Calculated properties

| crystal | space group | system | theory | remark | result | experiment |
|---|---|---|---|---|---|---|
| Al₆NbTi | C2/m, monoclinic | neutral Al-site vacancy (next to 8 Al, 3 Nb and 1 Ti), 24-atom cell, chemical potentials of the pure elements | GGA-PBE | doubtful: it includes the strain energy of another functional's geometry | E_f 2.74 eV | - |
| WSiC2 | R3m | N substituting for C (4-fold site), 1 in 14 | GGA-PBE | - | D(E) averaged from about 0.4 eV below to about 0.4 eV above EF 0.404 states/eV per atom | - |
| Ba2OS | R-3m | (11-20) surface, 8.3 Å film | PBE+D3(BJ) | - | surface formation energy 0.73 J/m^2 | - |
| M'-TaYO₄ | P2/c, monoclinic | - | GGA-PBE | - | calculated maximum gap around the Fermi energy 4.073 eV; calculated HOMO-LUMO energy gap ΔEHL 4.073 eV | optical gap = 5.1 eV (at an unstated temperature, from absorption and luminescence, on a powder) |
| 6H-ZnS(101̄0) slab | P6₃mc, hexagonal | 11.1 Å thick layer | GGA-PBE | - | ionization potential 5.15 eV | ZnS (phase not stated): ionisation energy = 7.5 eV |
| CrCS | Pmn21 | neutral Cr vacancy, 24-atom cell | GGA-PBEsol | - | D(E) averaged from about 0.4 eV below to about 0.4 eV above EF 0.559 states/eV per atom; spin polarization near the Fermi level -0.04 %; net spin magnetisation per cell 0.805 Bohr magnetons; maximum local spin moment 0.366 Bohr magnetons | - |
| TiZrHf₂N₄(010) slab | C2/m, monoclinic | 7.9 Å thick layer | PET-OMat-S (machine-learned potential) | - | surface formation energy 2.31 J/m^2 | - |
| GaAlInAs₃ | C222₁, orthorhombic | - | PET-MAD-S 1.6 (machine-learned potential) | - | B0 63 GPa | - |
| Pd | Fm3̄m, cubic | - | GGA-PBEsol | - | mean atomic volume 14.5 Å^3/atom | volume = 14.71 Å³/atom (diffraction) |
| NbP | I41md | (110) surface, 7.0 Å film | GGA-PBEsol | - | work function φ 4.00 eV | - |
| tetragonal InAgS₂(110) slab | - | 6.2 Å thick layer | PBEsol+D3 | - | conduction band minimum below the vacuum level 4.25 eV | - |
| ZnPS3 | C2/m | sheet, 3 layers | DFT-LDA | - | ionization potential 6.18 eV | - |
| Co₆NbGe₆(101̄1) slab | P6/mmm, hexagonal | 11.2 Å thick layer | GGA-PBEsol | - | mean distance to the closest neighbouring atom 2.382 Å; extent of the slab's atomic coordinates along the surface normal 10.11 Å; closest atom–atom distance 2.262 Å | - |
| TaSiAs(100) slab | P4/nmm, tetragonal | 3.5 Å thick layer | GGA-PBE | - | calculated VBM–CBM gap 0.00 eV | - |
| As | - | isolated sheet | GGA-PBE | - | calculated maximum gap around the Fermi energy 0.629 eV; calculated HOMO-LUMO energy gap ΔEHL 0.629 eV | - |
| InS | P-6m2 | sheet, 2 layers | DFT-LDA | - | conduction band minimum below the vacuum level 4.86 eV | - |
| rhombohedral perovskite AlLaO₃ | - | - | GGA-PBEsol | - | mean atomic volume 10.8 Å^3/atom | volume = 11.05 Å³/atom (diffraction) |
| Ga₅P₄As(100) slab | Imm2, orthorhombic | 7.9 Å thick layer | DFT-LDA | - | ionization potential 5.39 eV | - |
| NiCuSi | F-43m | (110) surface, 9.5 Å film | r²SCAN | doubtful: it includes the strain energy of another functional's geometry | surface formation energy 1.55 J/m^2 | - |
| HfZrO4 | P-4m2 | Cu substituting for Zr, 1 in 4 | HSE | - | calculated maximum gap around the Fermi energy 3.797 eV; calculated HOMO-LUMO energy gap ΔEHL 1.113 eV; net spin magnetisation per cell 1 Bohr magnetons; maximum local spin moment 0.325 Bohr magnetons | - |
| Al₂GaInN₄(010) slab | Cm, monoclinic | 6.4 Å thick layer | PBE+D3(BJ) | doubtful: it includes the strain energy of another functional's geometry | surface formation energy 1.97 J/m^2 | - |
| BiNbLi₂O₆ | R3̄, rhombohedral | - | MACE-MPA-0 (machine-learned potential) | - | mean atomic volume 11.9 Å^3/atom | - |
| zinc-blende GaP(110) slab | - | 17.3 Å thick layer | vdW-DF-C09 | - | calculated VBM–CBM gap 0.98 eV | bulk GaP (F-43m): band gap = 2.26 eV (approximate) |
| TiHfSi₂C₄ | P3m1, trigonal | - | GGA-PBE | without LO-TO splitting | top zone-centre optical mode 801 cm-1 | - |